{"formula": "NdSbTe", "sg": "I4/mmm", "xc": "DFT-PBE", "remark": "4f levels left out", "calculated energy band gap [eV]": 0.00}
{"formula": "BiSbIBr", "sg": "C2/m", "xc": "DFT-HSE06", "calculated lowest direct bandgap [eV]": 1.18}
{"formula": "Li2MgTi3O8 (lithium magnesium titanium oxide)", "sg": "R-3m", "xc": "DFT-r2SCAN", "calculated energy band gap [eV]": 2.95}
{"formula": "BiBeCl5 (bismuth beryllium chloride)", "sg": "Pbcm", "xc": "r²SCAN+rVV10", "atomic volume [A^3/atom]": 27.3}
{"formula": "V5F18 (vanadium fluoride)", "sg": "P-31m", "xc": "r²SCAN+U", "calculated lowest direct bandgap [eV]": 1.35}
{"formula": "LiMg2MnO4 (lithium magnesium manganese oxide)", "sg": "Imma", "xc": "r²SCAN+U", "net magnetic moment μ [μB per atom]": 0.50}
{"formula": "KSrTaTcO6", "sg": "F-43m", "xc": "r²SCAN+rVV10", "atomic volume [A^3/atom]": 12.5}
{"formula": "Ni5Be3BiTe (nickel beryllium bismuth telluride)", "sg": "P4/nmm", "xc": "r²SCAN+rVV10", "atomic volume [A^3/atom]": 13.5}
{"formula": "Ni3VS4 (nickel vanadium sulfide)", "sg": "C2/m", "xc": "DFT-r2SCAN", "atomic volume [A^3/atom]": 14.5}
{"formula": "RbLaBr4", "sg": "R-3m", "xc": "HSEsol", "atomic volume [A^3/atom]": 35.9}
{"formula": "I3Cl", "sg": "P-1", "xc": "DFT-HSE06", "calculated energy band gap [eV]": 1.88}
{"formula": "ZrP2", "sg": "Pnma", "xc": "DFT-PBE", "atomic volume [A^3/atom]": 16.8, "measured": "volume = 16.69 Å³/atom (diffraction)"}
{"formula": "half-Heusler VRuSb", "sg": "F-43m", "xc": "DFT-r2SCAN", "atomic volume [A^3/atom]": 18.1}
{"formula": "PtCu2Te (platinum copper telluride)", "sg": "I-4", "xc": "DFT-r2SCAN", "atomic volume [A^3/atom]": 17.1}
{"formula": "Mn2Rh3TiTe3 (manganese rhodium titanium telluride)", "sg": "Imm2", "xc": "r²SCAN+rVV10", "volumetric mass density [g cm⁻³]": 8.15, "energy above the convex hull of competing phases [meV/atom]": 10, "cohesion energy [eV atom⁻¹]": 4.70, "DOS(E_F) [per eV per atom]": 0.24}
{"formula": "CuFe3O6 (copper iron oxide)", "sg": "R3", "xc": "r²SCAN+U", "atomic volume [A^3/atom]": 10.0}
{"formula": "Cr2Mn2Ge2N", "sg": "I-4m2", "xc": "r²SCAN+rVV10", "G [GPa]": 35, "modulus of elasticity in tension [GPa]": 93}
{"formula": "Cs-Na-Ba compound Cs4Na12Ba", "sg": "P-6m2", "xc": "DFT-r2SCAN", "calculated energy band gap [eV]": 0.00}
{"formula": "Ta2NiP (tantalum nickel phosphide)", "sg": "Pmn2_1", "xc": "DFT-r2SCAN", "formation enthalpy [eV atom⁻¹]": -0.73}
{"formula": "strontium monoaluminate (SrAl2O4)", "sg": "R-3", "xc": "DFT-HSE06", "calculated energy band gap [eV]": 5.10, "measured": "SrAl2O4 (P21): optical gap = 6.5 eV (onset of fundamental absorption in VUV spectra)"}
{"formula": "KLi4Br5 (potassium lithium bromide)", "sg": "P2_1", "xc": "DFT-r2SCAN", "net magnetic moment μ [μB per atom]": 0.00}
{"formula": "Li2MgAl", "sg": "F-43m", "xc": "DFT-HSE06", "net magnetic moment μ [μB per atom]": 0.00}
{"formula": "Sr-Au-Bi compound Sr2AuBi", "sg": "Fm-3m", "case": "spin-unpolarized", "xc": "r²SCAN+rVV10", "formation enthalpy [eV atom⁻¹]": -0.97}
{"formula": "Pd-Be-Zn-Tl compound Pd6BeZn2Tl", "sg": "P4/nmm", "xc": "DFT-r2SCAN", "formation enthalpy [eV atom⁻¹]": -0.46}
{"formula": "TlIn2GaTe4", "sg": "I222", "xc": "DFT-HSE06", "calculated lowest direct bandgap [eV]": 0.71}
{"formula": "Cu3Zr2F17", "sg": "R-3m", "xc": "DFT-r2SCAN", "atomic volume [A^3/atom]": 14.3}
{"formula": "Tl2GeTe5", "sg": "P4/mbm", "xc": "r²SCAN+rVV10", "bulk modulus B [GPa]": 26}
{"formula": "Zr-Cd-Al compound ZrCdAl2", "sg": "P4/mmm", "xc": "DFT-r2SCAN", "net magnetic moment μ [μB per atom]": 0.00}
{"formula": "Cu2MnSiTe4", "sg": "Pmn2_1", "xc": "DFT-r2SCAN", "largest local moment [μ_B]": 4.35, "magnetization [T]": 0.00, "E(lowest non-FM order) − E(FM) [meV per magnetic atom]": -5}
{"formula": "Y3TaO7 (yttrium tantalum oxide)", "sg": "C222_1", "xc": "r²SCANh", "net magnetic moment μ [μB per atom]": 0.00}
{"formula": "rutile-type silicon(IV) oxide", "xc": "DFT-PBE", "G [GPa]": 199.8, "modulus of elasticity in tension [GPa]": 480, "measured": "shear modulus = 220 GPa (stishovite), Young's modulus = 536.2 GPa (single crystal, Hill average of measured single-crystal constants)"}
{"formula": "PdSb2O6", "sg": "P42/mnm", "xc": "DFT-r2SCAN", "net magnetic moment μ [μB per atom]": 0.00}